Calculated properties

crystal  space group  system  theory  remark  result  measured
TaW  Cmmm  (010) surface, 9.2 Å film  GGA-PBE  -  DOS within ~0.2 eV of EF 0.821 states/eV per atom  -
NaRbH2O2  No. 6  Ag at the Na position, 1/6 substitution  r²SCAN  doubtful: it includes the strain energy of another functional's geometry  substitution energy 2.1 eV  -
2H-vanadium(IV) telluride  -  -  r²SCAN  -  N(EF) 0.145 states/eV per atom; spin polarisation of the electronic states near the Fermi level 44.84 %; largest local magnetic moment (spin contribution) 1.168 Bohr magnetons  -
Cu2NI  No. 119  neutral vacancy on the Cu sublattice, 36-site supercell  LDA  -  DOS within ~0.4 eV of EF 0.623 states/eV per atom  -
PtCo2Fe  No. 47  -  GGA-PBEsol  -  DOS within ~0.2 eV of EF 0.989 states/eV per atom; average Fermi velocity 2.973 10⁵ m/s; spin polarisation of the electronic states near the Fermi level -54.40 %; largest local magnetic moment (spin contribution) 2.655 Bohr magnetons  -
gray antimony (Sb)  -  (0001) face, d_slab = 7.4 Å  r²SCAN  -  vacuum work function 4.3 eV  Sb (R-3m): work function 4.55 eV (polycrystal, preferred literature value)
malayaite (SnCaSiO5)  -  Al at the Sn position, 1/4 substitution  GGA-PBE  -  a 6.724 angstrom; b 8.924 angstrom; lattice constant c 7.221 angstrom; ⟨dNN⟩ (dopant site, 6-fold coordination) 1.932 angstrom; lattice volume change on a per-atom basis -2.532 %  -
AlGaO3  No. 8  P at the O position (next to 1 Al and 2 Ga), 16.7% P-doped  GGA-PBEsol  -  a 14.72 angstrom; b 2.898 angstrom; lattice constant c 5.484 angstrom; ⟨dNN⟩ (dopant site, 3-fold coordination) 2.465 angstrom; lattice volume change on a per-atom basis 16.97 %  -
lithium niobite (LiNbO2)  -  Ti at the Nb position, 25% Ti-doped  r²SCAN  -  a 2.892 angstrom; lattice constant c 10.34 angstrom; ⟨dNN⟩ (dopant site, 6-fold coordination) 2.072 angstrom; lattice volume change on a per-atom basis -1.454 %  -
GaIn5P6 (10-10) surface  No. 157  d_slab = 12.5 Å  GGA-PBE  -  electron affinity (EA) 4.0 eV  -
PdAs2  Pa-3  (001) surface, 11.9 Å film  LDA  -  surface energy per unit area 1.1 J/m^2  -
L11 NiCu  R-3m  (11-20) surface, 4.9 Å film  GGA-PBEsol  doubtful  largest local magnetic moment (spin contribution) 0.491 Bohr magnetons  -
ordered Al0.75In0.25 (100) surface  No. 139  d_slab = 4.2 Å  r²SCAN  doubtful: it includes the strain energy of another functional's geometry  surface energy per unit area 0.8 J/m^2  -
RuCo5Lu2B4  No. 65  -  r²SCAN  -  DOS within ~0.4 eV of EF 0.515 states/eV per atom; excess enthalpy over a mechanical mixture of P6/mmm LuCo3B2 and P6/mmm LuRu3B2 13.32 meV/atom  -
InGaSeTe  P3m1  sheet, 4 layers  LDA  doubtful  electron affinity (EA) 4.4 eV  -
ScGe2SbSe5  No. 156  free-standing 2D crystal, 2L  LDA  doubtful  vacuum work function 6.5 eV  -
AuRbSe  No. 63  neutral vacancy on the Au sublattice, biaxial ε∥ = +1.5% on (001), 24 atoms/cell  HSE  -  computed widest band gap in the vicinity of the Fermi level 2.475 eV; computed HOMO-LUMO gap 0.000 eV; net magnetic moment of the simulation cell (spin only) 0.985 Bohr magnetons; largest local magnetic moment (spin contribution) 0.122 Bohr magnetons  -
1T-platinum disulphide  -  -  r²SCAN+D3(BJ)-ATM+SOC  -  computed electronic band gap 0.8 eV  band gap 0.95 eV (layer-type structure)
ordered W0.5Mo0.5Se2  No. 51  free-standing 2D crystal, 4L  PBE+D3(BJ)  -  ionization energy 4.9 eV  -
iron arsenide sulfide (FeAsS)  No. 14  -  HSE  -  computed electronic band gap 1.5 eV  band gap 0.78 eV
ordered Ta0.5Nb0.5N  No. 25  C at the N position (next to 4 Nb and 2 Ta), 1/16 substitution  GGA-PBEsol  -  substitution energy 1.9 eV  -
MoWSe3Te  No. 156  -  LAK  -  computed widest band gap in the vicinity of the Fermi level 0.957 eV; computed HOMO-LUMO gap 0.957 eV  -
lanthanum orthotantalate (LaTaO4)  No. 13  -  MACE-MPA-0 (machine-learned potential)  -  volume per atom 14 Å³/atom  LaTaO4 (Cmc21): volume 13.72 Å³/atom (diffraction)
ordered In0.5Ga0.5Se  No. 8  -  PBE+D3(BJ)  -  ΔEf -0.5 eV atom⁻¹  -